First-principles data

formula	symmetry	system	theory	result	experimental value
BiFeS3	R3m, No. 160	at 4 GPa	GGA-PBEsol	lattice constant a 6.364 Å; lattice constant c 7.637 Å; density 6.714 g/cm³; mean distance to the nearest neighbour 2.278 Å; shortest distance from Fe to its first shell of neighbours 2.188 Å; longest distance from Fe to its first shell of neighbours 2.334 Å	-
GeSi2C2Sn	Imm2, No. 44	+0.5% uniaxial strain along [010]	GGA-PBEsol	lattice constant a 3.107 Å; lattice constant b 11.46 Å; lattice constant c 4.975 Å; density 5.090 g/cm³; mean distance to the nearest neighbour 2.045 Å; shortest distance from Ge to its first shell of neighbours 2.461 Å	-
Zr3Si3N8	C2, No. 5	-	r2SCAN meta-GGA	lattice constant a 9.321 Å; lattice constant b 7.370 Å; lattice constant c 6.676 Å; density 4.686 g/cm³; mean distance to the nearest neighbour 1.798 Å; β of the conventional cell 133.4 °	-
W2MoReS8	P3m1	+2.4% uniaxial strain along [11-20]	PBE+D3(BJ)	lattice constant a 3.159 Å; lattice constant c 23.93 Å; density 7.181 g/cm³; mean distance to the nearest neighbour 2.395 Å; shortest distance from W to its first shell of neighbours 2.401 Å; longest distance from W to its first shell of neighbours 2.420 Å	-
Ca6SiGeN2	Fm-3m, No. 225	-	r2SCAN meta-GGA	lattice constant a 9.574 Å; density 2.794 g/cm³; mean distance to the nearest neighbour 2.592 Å	-
WMoTe4	-	two-dimensional crystal, +2% uniaxial strain along a shortest lattice vector	GGA-PBEsol	lattice constant a 3.491 Å; lattice constant b 6.229 Å; mean distance to the nearest neighbour 2.729 Å; height between the outermost atoms 4.122 Å; shortest distance from W to its first shell of neighbours 2.694 Å; longest distance from W to its first shell of neighbours 2.840 Å	-
LaY3N4	Cmmm, No. 65	+1% biaxial strain in the (001) plane	GGA-PBEsol	lattice constant a 7.098 Å; lattice constant b 10.02 Å; lattice constant c 3.482 Å; density 6.191 g/cm³; mean distance to the nearest neighbour 2.466 Å; shortest distance from N to its first shell of neighbours 2.431 Å	-
ZrTi9Ge6	Amm2, No. 38	at 3 GPa	r2SCAN meta-GGA	lattice constant a 5.188 Å; lattice constant b 13.27 Å; lattice constant c 7.468 Å; density 6.189 g/cm³; mean distance to the nearest neighbour 2.582 Å; shortest distance from Ge to its first shell of neighbours 2.557 Å	-
Pt2Co2GeSi3	Pm, No. 6	-2.4% biaxial strain in the (001) plane	GGA-PBEsol	lattice constant a 5.163 Å; lattice constant b 3.364 Å; lattice constant c 6.066 Å; density 10.48 g/cm³; mean distance to the nearest neighbour 2.332 Å; shortest distance from Co to its first shell of neighbours 2.300 Å	-
W2CuAl5	P4/mmm, No. 123	-0.8% biaxial strain in the (110) plane	GGA-PBE	lattice constant a 3.772 Å; lattice constant c 8.184 Å; density 8.073 g/cm³; mean distance to the nearest neighbour 2.653 Å; shortest distance from W to its first shell of neighbours 2.653 Å; longest distance from W to its first shell of neighbours 2.846 Å	-
hexagonal GeO2	-	-	GGA-PBE	lattice constant a 5.089 Å; lattice constant c 5.766 Å; density 4.031 g/cm³; mean distance to the nearest neighbour 1.766 Å; shortest distance from Ge to another atom 1.766 Å	a = 4.972, c = 5.648 Å (quartz type), density 4.228 g/cm³ (hexagonal, α-quartz type)
ScBN2	Cm	+1% biaxial strain in the (001) plane	GGA-PBE	lattice constant a 15.04 Å; lattice constant b 2.906 Å; lattice constant c 5.756 Å; density 3.513 g/cm³; mean distance to the nearest neighbour 1.714 Å; shortest distance from B to its first shell of neighbours 1.423 Å	-
CuPt-ordered InAlP2	R3m	-3% biaxial strain in the (0001) plane	GGA-PBE	lattice constant a 3.928 Å; lattice constant c 20.22 Å; density 3.756 g/cm³; mean distance to the nearest neighbour 2.404 Å; shortest distance from P to its first shell of neighbours 2.364 Å; longest distance from P to its first shell of neighbours 2.570 Å	-
KAg3Se2	C2/m, No. 12	+2.4% biaxial strain in the (010) plane	GGA-PBEsol	lattice constant a 16.67 Å; lattice constant b 4.229 Å; lattice constant c 8.927 Å; density 6.051 g/cm³; mean distance to the nearest neighbour 2.746 Å; shortest distance from Se to its first shell of neighbours 2.592 Å	KAg3Se2 (C2/m): a = 16.61, b = 4.384, c = 8.759 Å (crystal structure determination, on the paper's own axes)
In2GaN2As	P3m1, No. 156	-1% uniaxial strain along [0001]	GGA-PBE	lattice constant a 3.715 Å; lattice constant c 18.35 Å; density 6.093 g/cm³; mean distance to the nearest neighbour 2.198 Å; shortest distance from Ga to its first shell of neighbours 1.947 Å; longest distance from Ga to its first shell of neighbours 2.202 Å	-
Pt4Se3S3Te2	-	two-dimensional crystal	PBE+D3(BJ)	lattice constant a 3.742 Å; lattice constant b 6.478 Å; mean distance to the nearest neighbour 2.489 Å; height between the outermost atoms 7.896 Å	-
RuTiCN	P63mc, No. 186	-	r2SCAN meta-GGA	lattice constant a 2.972 Å; lattice constant c 11.15 Å; density 6.812 g/cm³; mean distance to the nearest neighbour 1.989 Å; shortest distance from C to its first shell of neighbours 2.022 Å; longest distance from C to its first shell of neighbours 2.339 Å	-
Mo2ZrN3	P-3m1, No. 164	-	GGA-PBE	lattice constant a 2.998 Å; lattice constant c 16.58 Å; density 8.369 g/cm³; mean distance to the nearest neighbour 2.177 Å; shortest distance from N to its first shell of neighbours 2.128 Å; longest distance from N to its first shell of neighbours 2.335 Å	-
YScAlN3	I4mm, No. 107	-	GGA-PBEsol	lattice constant a 3.233 Å; lattice constant c 13.38 Å; density 4.818 g/cm³; mean distance to the nearest neighbour 2.061 Å	-
LaRhGe3	I4mm, No. 107	+3% biaxial strain in the (110) plane	r2SCAN meta-GGA	lattice constant a 4.455 Å; lattice constant c 10.38 Å; density 7.420 g/cm³; mean distance to the nearest neighbour 2.598 Å; shortest distance from La to its first shell of neighbours 3.158 Å; longest distance from La to its first shell of neighbours 3.649 Å	unstrained LaRhGe3 (I4mm): a = 4.42, c = 10.046 Å (300 K, neutron powder diffraction)
Ti3Al5	Pmmm, No. 47	-	GGA-PBEsol	lattice constant a 3.885 Å; lattice constant b 3.999 Å; lattice constant c 8.057 Å; density 3.695 g/cm³; mean distance to the nearest neighbour 2.742 Å	-
Cs2LiGaBr6	P4/mmm, No. 123	-	GGA-PBEsol	lattice constant a 5.323 Å; lattice constant c 10.82 Å; density 4.451 g/cm³; mean distance to the nearest neighbour 2.776 Å	-
SnSSe	Cm, No. 8	Cm order with 50% unlike pairs	PBE+D3(BJ)	lattice constant a 24.50 Å; lattice constant b 3.759 Å; lattice constant c 6.495 Å; density 5.287 g/cm³; mean distance to the nearest neighbour 2.636 Å; β of the conventional cell 105.2 °	-
Bi4S3Te3	R3m	+1% biaxial strain in the (0001) plane	PBE+D3(BJ)	lattice constant a 4.228 Å; lattice constant c 57.02 Å; density 7.417 g/cm³; mean distance to the nearest neighbour 2.961 Å; shortest distance from S to its first shell of neighbours 2.783 Å; longest distance from S to its first shell of neighbours 3.014 Å	-